First-principles data

Crystal, Space group, Case, Functional, Remark, Theoretical band gap [eV], experiment
SrMgLaIn, P4mm, -, r²SCAN+SOC, -, 0.00, -
Ga2InAl3Te6, Cm, -, r2SCAN, -, 0.00, -
SnGe3, C2, "(100) surface, 10.4 Å film, hydrogen-capped", HSE06, -, 1.17, -
In2Ir(110) slab, Fm-3m, 8.9 Å film, LDA, -, 0.00, -
TaMo3Ir8Co4, Cm, -, r²SCAN+rVV10, -, 0.00, -
Ga2Pd4ScMg, R-3m, -, r2SCAN, -, 0.00, -
B4AlSb2PAs2, Imm2, -, HSE06, -, 1.24, -
Co2CuAl3, P4/mmm, "(110) surface, 10.0 Å film", PBEsol, -, 0.00, -
PtRhW, I4mm, -, vdW-DF2, -, 0.00, -
ordered Mg0.5Hg0.5Se0.25Te0.75, Cm, -, r²SCAN+rVV10, doubtful: the gap is so narrow that the bands may be crossed or inverted, 0.05, -
Mn3Ge, Pm-3n, -, PBEsol+DMFT, -, 0.00, "Mn3Ge (phase not stated): band gap = 0 eV (a metal, no gap)"
Ga2Al2PSbAs2, Pm, -, HSE06, -, 1.16, -
TiRhZn, P-3m1, "(11-20) surface, 4.3 Å film", HSE06, -, 0.00, -
Al4YMg(100) slab, Immm, 8.9 Å film, HSE06, -, 0.00, -
Sn2Pt2SSe7, Cm, "sheet, 2 layers", HSE06, -, 1.64, -
MnSbS2Cl, Pnma, -, r²SCAN+rVV10, not the ground state, 1.34, -
TaIrSi, Pnma, -, HSE12s, -, 0.00, -
Rh2TaMg(110) slab, P4/mmm, 6.4 Å film, HSE06, -, 0.00, -
Ca4H3F5, P-43m, -, r²SCAN+rVV10, -, 5.28, -
Bi2Se2Te, Immm, -, HSE12s, -, 0.83, "Bi2Se2Te (alloy, R-3m): band gap = 0.25 eV (ARPES at 10-80 K)"
Ni6Fe(10-11) slab, R-3, 8.2 Å film, HISS, -, 0.00, -
Y3ZnN, Cmcm, "(100) surface, 3.5 Å film", PBEsol, -, 0.00, -
GeSiC(010) slab, Cm, 9.9 Å film, HSE06, doubtful, 0.34, -
rock-salt HgS, Fm-3m, -, HSE06, -, 0.00, HgS (P3121): band gap = 2.1 eV (red form)
La2Au2Ga, P4/mbm, "(100) surface, 15.7 Å film", HSE06, -, 0.00, -
TlAuBr4, C2/m, "ultrathin sheet, 4 layers", HSE06, -, 1.52, -
GaP(001) slab, P42/mnm, 7.7 Å film, HSE12s, -, 2.20, "bulk GaP (phase not stated): band gap = 2.24 eV (indirect, approximate)"
AuNaC2, P4/mmm, -, HSE06, -, 2.02, -
Hf2PSe, R3m, -, PBEsol, -, 0.00, -
WGe2(101) slab, I4/mmm, 12.3 Å film, PBEsol, -, 0.00, -
CuPdO2, R-3m, -, HSE06, -, 0.00, -
Mg8SiSn3, -, "(111) film, about 12 Å thick", HISS+SOC, -, 0.70, -